First-principles data

PbCd5S6 (Pm) by DFT (r2SCAN) => lattice parameter a 7.094 Å, lattice parameter b 4.203 Å, c-axis lattice parameter 10.63 Å
PdNiGe (P4/nmm), Pb substituting for Ni, 1 in 8 by DFT (r2SCAN) => lattice parameter a 3.706 Å, c-axis lattice parameter 6.283 Å, ⟨d⟩ from the doped site to its 8 NNs 2.719 Å, volume change per atom 6.554 %
AlGaSb2 (P-4m2, tetragonal), Ge_Ga center (site 1 of 2), 1 out of 6 by DFT (r2SCAN) => lattice parameter a 4.369 Å, c-axis lattice parameter 18.50 Å, ⟨d⟩ from the doped site to its 4 NNs 2.727 Å, volume change per atom 0.916 %
In3PAs2 (P-3m1, trigonal) by DFT (r2SCAN) => lattice parameter a 3.968 Å, c-axis lattice parameter 9.773 Å, crystallographic density D_x 6.545 g/cm³, average nearest-neighbour interatomic distance 2.793 Å, shortest interatomic distance d_min 2.762 Å
karelianite (V2O3), H_O center, 1 out of 24 by DFT (r2SCAN) => lattice parameter a 4.979 Å, c-axis lattice parameter 13.96 Å, ⟨d⟩ from the doped site to its 4 NNs 2.039 Å, volume change per atom 0.182 %
Al3GaAs2Sb2 (P3m1, trigonal), Hg_Ga center, 1 out of 4 by DFT (r2SCAN) => lattice parameter a 4.181 Å, c-axis lattice parameter 13.90 Å, ⟨d⟩ from the doped site to its 4 NNs 2.665 Å, volume change per atom 0.894 %
Ru2NaKO6 (C2/c, monoclinic), Ba_K center, 1 out of 4 by hybrid DFT (HSE06) (remark: not the ground state) => lattice parameter a 8.031 Å, lattice parameter b 13.64 Å, c-axis lattice parameter 7.039 Å, ⟨d⟩ from the doped site to its 6 NNs 2.692 Å, volume change per atom -0.868 %
V5S8 (C2/m, monoclinic) by DFT (PBEsol) => lattice parameter a 11.11 Å, lattice parameter b 6.514 Å, c-axis lattice parameter 7.740 Å, angle between the a and c axes of the conventional cell 134.0 deg; vs observed: b = 6.65 Å (powder X-ray diffraction, on the paper's own axes)
Sc5GeS5 (C2/m, monoclinic) by DFT (r2SCAN) => lattice parameter a 11.77 Å, lattice parameter b 5.258 Å, c-axis lattice parameter 7.434 Å
ZrSnS4 (Pmn21), In substituting for Sn, 1 in 4 by r2SCAN+rVV10 => lattice parameter a 3.655 Å, lattice parameter b 6.474 Å, c-axis lattice parameter 11.69 Å, ⟨d⟩ from the doped site to its 6 NNs 2.623 Å, volume change per atom -0.856 %
SrLaAgSSe2 (Cmcm) by DFT (r2SCAN) => lattice parameter a 4.272 Å, lattice parameter b 13.73 Å, c-axis lattice parameter 10.85 Å
CeAu4Zn2 (I4/mmm) by DFT (PBEsol) => lattice parameter a 6.905 Å, c-axis lattice parameter 5.277 Å, crystallographic density D_x 13.97 g/cm³, average nearest-neighbour interatomic distance 2.743 Å, average distance between Zn and its 10 nearest neighbours 2.783 Å; vs observed: a = 6.996, c = 5.312 Å (single crystal, single-crystal X-ray diffraction)
PdIrLa2 (P4/mmm, tetragonal) by DFT (r2SCAN) => lattice parameter a 3.610 Å, c-axis lattice parameter 7.325 Å
RhIrGe4 (Fddd, orthorhombic), Al_Ge center, 1 out of 16 by DFT (PBEsol) => lattice parameter a 8.265 Å, lattice parameter b 8.340 Å, c-axis lattice parameter 11.79 Å, ⟨d⟩ from the doped site to its 4 NNs 2.571 Å, volume change per atom -0.344 %
IrMoZrHf (F-43m, cubic) by DFT (r2SCAN) => lattice parameter a 6.563 Å, crystallographic density D_x 13.11 g/cm³, average nearest-neighbour interatomic distance 2.842 Å, average distance between Mo and its 8 nearest neighbours 2.842 Å
Na6MgSn2 (C2/m) by DFT (r2SCAN) => lattice parameter a 10.46 Å, lattice parameter b 5.491 Å, c-axis lattice parameter 9.373 Å, crystallographic density D_x 2.482 g/cm³, average nearest-neighbour interatomic distance 3.059 Å, angle between the a and c axes of the conventional cell 96.44 deg